Measurements on WSSe (P3m1) find an optical gap of 1.84 eV (film, 1 layer, photoluminescence band centre). At the HSE06@PBE level, WSSe [P$\bar{6}$m2] (P-6m2 order with 0% unlike pairs) shows a theoretical energy band gap of 1.30 eV.